- InCsTe in No. 156: r²SCAN density 4.613 g/cm³, mean distance to the nearest neighbour 3.322 Å, lattice constant a 4.738 Å, lattice constant c 6.948 Å, mean distance from In to its 3 nearest neighbours 3.098 Å
- Ga2Ni8NbTi in No. 2: r²SCAN density 8.693 g/cm³, mean distance to the nearest neighbour 2.506 Å, lattice constant a 4.483 Å, lattice constant b 5.843 Å, lattice constant c 6.354 Å, mean distance from Ti to its 12 nearest neighbours 2.561 Å
- ZnCdMgSe3 in No. 156: HSE06 density 4.649 g/cm³, mean distance to the nearest neighbour 2.535 Å, lattice constant a 4.193 Å, lattice constant c 10.30 Å, mean distance from the Cd site to its 4 nearest neighbours 2.626 Å
- rock-salt SiC in No. 225: r²SCAN density 4.072 g/cm³, mean distance to the nearest neighbour 2.015 Å, lattice constant a 4.029 Å, shortest distance from Si to another atom 2.015 Å; vs measured: SiC (4-layer polytype, P63mc): density 3.2 g/cm³ (ceramic, sintered, mixed 4H/6H, powder with 1.69 wt% O)
- GaAlAuAgSe4 in No. 82: r²SCAN density 6.070 g/cm³, mean distance to the nearest neighbour 2.464 Å, lattice constant a 5.960 Å, lattice constant c 11.05 Å, mean distance from Ga to its 4 nearest neighbours 2.425 Å, mean distance from Al to its 4 nearest neighbours 2.403 Å
- Ni2Ta5 in No. 139: r²SCAN density 15.26 g/cm³, mean distance to the nearest neighbour 2.701 Å, lattice constant a 3.202 Å, lattice constant c 21.69 Å, mean distance from the Ni site to its 14 nearest neighbours 2.815 Å
- InCd2Ba2 in No. 71: r²SCAN density 5.865 g/cm³, lattice constant a 5.051 Å, mean distance from the Cd site to its 10 nearest neighbours 3.429 Å
- PtAg in No. 123, superlattice with a 3 + 3 repeat: r²SCAN density 15.58 g/cm³, mean distance to the nearest neighbour 2.792 Å, lattice constant a 2.798 Å, lattice constant c 12.37 Å, mean distance from Ag to its 12 nearest neighbours 2.868 Å, mean distance from Pt to its 12 nearest neighbours 2.808 Å
- W3NbTa2C4 in No. 6: PBEsol density 14.64 g/cm³, mean distance to the nearest neighbour 2.135 Å, lattice constant a 5.295 Å, lattice constant b 3.055 Å, lattice constant c 7.602 Å, β of the conventional cell 103.4 °
- Ga3ZrHf5O3 in No. 8: r²SCAN density 11.15 g/cm³, mean distance to the nearest neighbour 2.435 Å, lattice constant a 5.374 Å, lattice constant b 9.310 Å, lattice constant c 7.604 Å, β of the conventional cell 103.6 °
- Sn3Mo2Ge in No. 42: r²SCAN density 8.694 g/cm³, mean distance to the nearest neighbour 2.796 Å, lattice constant a 5.367 Å, lattice constant b 9.309 Å, lattice constant c 9.491 Å, mean distance from the Ge site to its 15 nearest neighbours 3.231 Å
- L10 CuAu in No. 123, -1.6% [001] uniaxial strain: r²SCAN density 14.90 g/cm³, mean distance to the nearest neighbour 2.700 Å, shortest distance from Cu to its first shell of neighbours 2.700 Å; vs measured: unstrained CuAu (tetra-auricupride, P4/mmm): density 15.03 g/cm³
- Cd4BeMgSe2Te4 in No. 5: PBEsol density 5.411 g/cm³, mean distance to the nearest neighbour 2.572 Å, lattice constant a 6.204 Å, lattice constant b 18.33 Å, lattice constant c 6.216 Å, β of the conventional cell 90.51 °
- ilmenite-type SnZnO3 in No. 148: HSE06 density 6.749 g/cm³, mean distance to the nearest neighbour 2.033 Å, lattice constant a 5.293 Å, lattice constant c 14.12 Å, mean distance from the Zn site to its 6 nearest neighbours 2.172 Å; vs measured: a = 5.284, c = 14.091 Å (powder, X-ray diffraction)
- Cd2GeS4 in No. 82: HSE06 density 4.155 g/cm³, mean distance to the nearest neighbour 2.321 Å, lattice constant a 5.503 Å, lattice constant c 11.24 Å, mean distance from the S site to its 3 nearest neighbours 2.446 Å
- Sn2ScMg in No. 123: r²SCAN density 5.613 g/cm³, mean distance to the nearest neighbour 3.134 Å, lattice constant a 4.642 Å, lattice constant c 4.211 Å, mean distance from the Sn site to its 12 nearest neighbours 3.183 Å
- Cs2AgGaF6 in Fm-3m: r²SCAN density 5.446 g/cm³, mean distance to the nearest neighbour 2.210 Å, lattice constant a 8.793 Å, mean distance from Cs to its 12 nearest neighbours 3.122 Å
- Cd3PClI2 in No. 6: HSE06 density 4.480 g/cm³, mean distance to the nearest neighbour 2.627 Å, lattice constant a 7.366 Å, lattice constant b 4.426 Å, lattice constant c 7.476 Å, β of the conventional cell 90.54 °
- SrB2C2 in I4/mcm: r²SCAN density 3.723 g/cm³, mean distance to the nearest neighbour 1.810 Å, lattice constant a 5.399 Å, lattice constant c 8.158 Å, mean distance from Sr to its 16 nearest neighbours 2.899 Å
- AuRb2H5 in No. 107: r²SCAN density 3.912 g/cm³, mean distance to the nearest neighbour 2.009 Å, lattice constant a 5.954 Å, lattice constant c 8.931 Å, mean distance from the Rb site to its 10 nearest neighbours 3.081 Å
- Cu2CoCa in No. 160: r²SCAN density 5.139 g/cm³, mean distance to the nearest neighbour 2.512 Å, lattice constant a 4.118 Å, lattice constant c 14.92 Å, mean distance from the Co site to its 7 nearest neighbours 2.499 Å
- Sn4Cs4Br5Cl7 in No. 6: r²SCAN density 3.954 g/cm³, mean distance to the nearest neighbour 2.902 Å, lattice constant a 9.329 Å, lattice constant b 4.385 Å, lattice constant c 16.98 Å, β of the conventional cell 90.04 °
- Mg6GaSn in P4/mmm: r²SCAN density 3.290 g/cm³, mean distance to the nearest neighbour 3.056 Å, lattice constant a 4.388 Å, lattice constant c 8.762 Å, mean distance from the Ga site to its 12 nearest neighbours 3.061 Å
- Ca4Mg in I4/m: r²SCAN density 1.585 g/cm³, mean distance to the nearest neighbour 3.448 Å
- InBr2I in No. 12: r2SCAN+rVV10 density 4.778 g/cm³, mean distance to the nearest neighbour 2.861 Å, lattice constant a 10.23 Å, lattice constant b 4.801 Å, lattice constant c 5.727 Å, β of the conventional cell 97.41 °
- PbSiO4 in No. 65: r²SCAN density 7.704 g/cm³, mean distance to the nearest neighbour 1.852 Å, lattice constant a 6.439 Å, lattice constant b 6.615 Å, lattice constant c 3.029 Å, mean distance from the Pb site to its 6 nearest neighbours 2.139 Å
- Fe5HfS6 in No. 162: r²SCAN (remark: not the ground state) density 6.380 g/cm³, mean distance to the nearest neighbour 2.362 Å, lattice constant a 5.943 Å, lattice constant c 5.532 Å, mean distance from Hf to its 6 nearest neighbours 2.550 Å, mean distance from Fe to its 6 nearest neighbours 2.395 Å
- Sn4S7Te in No. 6: r2SCAN+D3(BJ) density 4.698 g/cm³, mean distance to the nearest neighbour 2.599 Å, lattice constant a 6.423 Å, lattice constant b 3.723 Å, lattice constant c 12.22 Å, β of the conventional cell 90.02 °
- TiS2 in No. 60: HSE06 density 3.264 g/cm³, mean distance to the nearest neighbour 2.316 Å, lattice constant a 5.452 Å, lattice constant b 6.984 Å, lattice constant c 5.986 Å, mean distance from the S site to its 3 nearest neighbours 2.424 Å; vs measured: TiS2 (P-3m1): density 3.22 g/cm³ (293 K)
- In2NSb in No. 26: r²SCAN density 6.370 g/cm³, mean distance to the nearest neighbour 2.356 Å, lattice constant a 4.002 Å, lattice constant b 7.153 Å, lattice constant c 6.655 Å, mean distance from the Sb site to its 4 nearest neighbours 2.818 Å
- MoTaN2 in No. 174: r²SCAN density 11.38 g/cm³, mean distance to the nearest neighbour 2.063 Å, lattice constant a 5.178 Å, lattice constant c 5.747 Å, mean distance from the Mo site to its first shell of neighbours 2.084 Å
- NbHfC2 in No. 123: PBEsol density 10.61 g/cm³, mean distance to the nearest neighbour 2.257 Å, lattice constant a 3.200 Å, lattice constant c 4.514 Å, mean distance from the Nb site to its 6 nearest neighbours 2.261 Å